First-principles data

formula, space group, system, theory, result, measured
U2SiO8·2H2O, Fddd, -, DFT-HSE06, theoretical direct band gap 4.09 eV, -
triclinic Li2RuWO6, P1, -, r2SCAN+U, V/N 10.5 Å3/atom, -
monoclinic Ag2Fe4S7, P21, -, DFT-r2SCAN, largest site-resolved magnetic moment 3.40 μB; saturation magnetic polarisation Js 0.00 T, -
hexagonal KBa7Ni8O24, P-6m2, "double counting: following, bands: r2scan, kelvin: 600", r2SCAN+DMFT at 600 K, "magnetic-ion character at the poorer band edge in DMFT, set to 0 if gapless or if a wide band determines the gap 0.00 %", -
orthorhombic PtIr2O6, Pnnm, -, DFT-r2SCAN, net spin moment 0.00 μ_B/atom, -
tetragonal InAlS2, I-4m2, -, rev-vdW-DF2, theoretical direct band gap 1.80 eV, -
rhombohedral NbCrC2, R-3m, -, DFT-PBEsol, bulk modulus 295 GPa, -
monoclinic Be4SiN4, Cm, (11-1)-oriented surface, DFT-r2SCAN, γ_surf 2.46 J/m², -
orthorhombic MnNi2, Immm, -, r2SCAN+rVV10, heat of formation -0.13 eV per atom, -
rhombohedral Hg3As4O12Cl2, R-3, (0001)-oriented surface, r2SCAN+rVV10, VBM depth below vacuum 8.48 eV, -
monoclinic CuInSn2SiN4, Cc, -, r2SCAN+rVV10, calculated density 6.15 g/cc; decomposition energy ΔEd (compound minus competing phases) 158 meV/atom; E_coh 4.43 eV per atom, -
Ga2TaSe5, P1, -, r2SCAN+rVV10, largest site-resolved magnetic moment 0.26 μB; saturation magnetic polarisation Js 0.00 T; magnitude of the spin polarization at the Fermi level 0.00 %; magnetic energy difference ΔE = E_other − EFM (lowest-energy other order) -19 meV per magnetic atom, -
monoclinic BeCN2, Cc, -, DFT-r2SCAN, heat of formation -0.54 eV per atom, -
triclinic HfSnMoTe6, P1, -, r2SCAN+rVV10, V/N 30.1 Å3/atom, -
orthorhombic BaY2SnSe6, Pmn21, -, DFT-r2SCAN, theoretical Eg 0.51 eV, -
monoclinic Na6Li2Co5MnW6O28, Cm, -, r2SCAN+U, theoretical Eg 1.62 eV, -
4H-niobium diselenide, P-6m2, -, r2SCAN+rVV10, theoretical Eg 0.00 eV, "band gap 0 eV (a metal, no gap)"
rhombohedral TiMo4Mn3, R-3m, (10-10)-oriented surface, DFT-r2SCAN, γ_surf 2.54 J/m², -
rhombohedral HfCo3B2, R-3m, -, DFT-r2SCAN, calculated density 10.52 g/cc; decomposition energy ΔEd (compound minus competing phases) 32 meV/atom; E_coh 5.99 eV per atom; electronic DOS g(EF) 0.31 per eV per atom, -
orthorhombic Li3MgMn4SiAs3, Pmm2, -, DFT-r2SCAN, heat of formation -0.56 eV per atom, -
rhombohedral Ni2Pd3, R-3m, (01-15)-oriented surface, DFT-r2SCAN, workfunction 4.91 eV, -
Na4PbNiO3, P4/mmm, -, DFT-r2SCAN, heat of formation -1.08 eV per atom, -
monoclinic SrY2Se4, P2/c, -, DFT-r2SCAN, calculated density 4.50 g/cc; E_coh 5.14 eV per atom, "SrY2Se4 (CaFe2O4 type, Pnma): density 5 g/cm³ (X-ray density)"
rhombohedral MnIr2B, R3m, -, DFT-r2SCAN, net spin moment 0.00 μ_B/atom, -
tetragonal GaGe2As, I-42d, (114)-oriented surface, r2SCAN+rVV10, γ_surf 0.93 J/m², -
orthorhombic SrFe2OS2, Pmmn, -, DFT-r2SCAN, largest site-resolved magnetic moment 2.93 μB; saturation magnetic polarisation Js 0.00 T; magnetic energy difference ΔE = E_other − EFM (lowest-energy other order) -78 meV per magnetic atom, "ordered moment 3.3 μB (for Fe, 10 K, neutron powder diffraction)"
MoSn3As6, C2/m, -, r2SCAN+rVV10, net spin moment 0.00 μ_B/atom, -
triclinic SrMoSiO6, P1, -, DFT-r2SCAN, V/N 14.0 Å3/atom, -
CuAlSn2O6, Pc, -, r2SCAN+rVV10, V/N 12.4 Å3/atom, -
monoclinic Sr4Y2(Se2)(P2Se6)Se4, P21, -, DFT-r2SCAN, calculated density 4.18 g/cc; decomposition energy ΔEd (compound minus competing phases) 49 meV/atom; E_coh 4.18 eV per atom, -
Fe3Rh4In, I4/mmm, -, "r2SCAN+DMFT at 600 K with a fixed double counting, paramagnetic", "paramagnetic DMFT band gap 0.0 eV; largest equal-time local moment along one axis in DMFT 3.05 μB; largest long-time local moment (z component, paramagnetic DMFT) 2.90 μB", -
orthorhombic Li5InO4, Pmmn, -, DFT-HSE06, theoretical Eg 4.32 eV, -